DFT results

* sodium monouranate (Na₂UO₄) (Cmmm): DFT (r2SCAN) heat of formation -2.76 eV per atom; vs expt.: Na2UO4 (α, Pbam): formation enthalpy -1892.4 kJ/mol (298.15 K, solution calorimetry)
* CaIn₂Sn₂ (Cmmm): DFT-PBE heat of formation -0.28 eV per atom
* MgBeSi (P-6m2): DFT-PBEsol heat of formation 0.02 eV per atom
* SrTiGe3 (P63/mmc): DFT (r2SCAN) heat of formation -0.53 eV per atom
* B₂NNi₂Sr (I4/mmm): DFT (r2SCAN) heat of formation -0.62 eV per atom
* LaTc2Si2 (I4/mmm): DFT (r2SCAN) heat of formation -0.62 eV per atom
* Heusler Au₂InMn: DFT (r2SCAN) heat of formation -0.25 eV per atom
* oxovanadium(V) phosphate (VO(PO₄)) (P4/nmm): r²SCAN+rVV10 heat of formation -2.46 eV per atom; vs expt.: VO(PO4) (phase not stated): formation enthalpy -1658.5 kJ/mol (298 K)
* zirconium trisulphide (ZrS₃) (P2₁/m): r²SCAN+rVV10 heat of formation -1.44 eV per atom; vs expt.: formation enthalpy -619.8 kJ/mol (powder, assessed value from Chemical Thermodynamics of Zirconium)
* MgNiZnAl (F-43m): DFT (r2SCAN) heat of formation -0.20 eV per atom
* BrCl₈Cs₃Ge₃ (Cm): r²SCAN+rVV10 heat of formation -1.56 eV per atom
* dipotassium tritelluride (K₂Te₃) (Pnma): r²SCAN+rVV10 heat of formation -0.86 eV per atom
* As₂Au₃Ca₃Pb (P6̄2m): DFT (r2SCAN) heat of formation -0.85 eV per atom
* BiBr₂F (Immm): vdW-DF-cx heat of formation -1.26 eV per atom
* CaMgAg2 (Fm-3m): DFT (r2SCAN) heat of formation -0.22 eV per atom
* LiScAs2O7 (C2): DFT (r2SCAN) heat of formation -2.13 eV per atom
* monoclinic aluminum orthoniobate (C2/m): DFT-PBEsol heat of formation -2.90 eV per atom
* Br₂Ge₅In₄Se₄ (R3̄m): r²SCAN+rVV10 heat of formation -0.45 eV per atom
* H₃Pd₂Sr (Immm): DFT-PBEsol heat of formation -0.50 eV per atom
* Ga₂LiMg (I4/mmm): DFT (r2SCAN) heat of formation -0.23 eV per atom
* Bi₂Cs₂Pd (Cmcm): r²SCAN+rVV10 heat of formation -0.51 eV per atom
* Ca₂Sb₂Sr (P3̄m1): r²SCAN+rVV10 heat of formation -1.24 eV per atom
* Ge₃Ta₅ (I4/mcm): DFT (r2SCAN) heat of formation -0.40 eV per atom
* N₂NiSr₂ (I4/mmm): DFT (r2SCAN) heat of formation -0.73 eV per atom
* ClNbSe (C2/m): r²SCAN+D4 heat of formation -1.31 eV per atom
* zirconyl sulphate (ZrO(SO₄)) (C2/c): DFT (r2SCAN) heat of formation -2.36 eV per atom
* diruthenium phosphide (Ru₂P) (Fm3̄m): DFT-PBEsol heat of formation -0.34 eV per atom
* H₃TiV (Cmmm): DFT (r2SCAN) heat of formation -0.35 eV per atom
* sodium hexafluorogallate (Na₃GaF₆) (C2/m): r²SCAN+U heat of formation -3.02 eV per atom
* CuLi₃N₂Sr (Imma): DFT (r2SCAN) heat of formation -0.49 eV per atom
* HgNaZn₄ (P6̄m2): DFT (r2SCAN) heat of formation -0.04 eV per atom
* Ga2SiO5 (Pnma): DFT (r2SCAN) heat of formation -2.42 eV per atom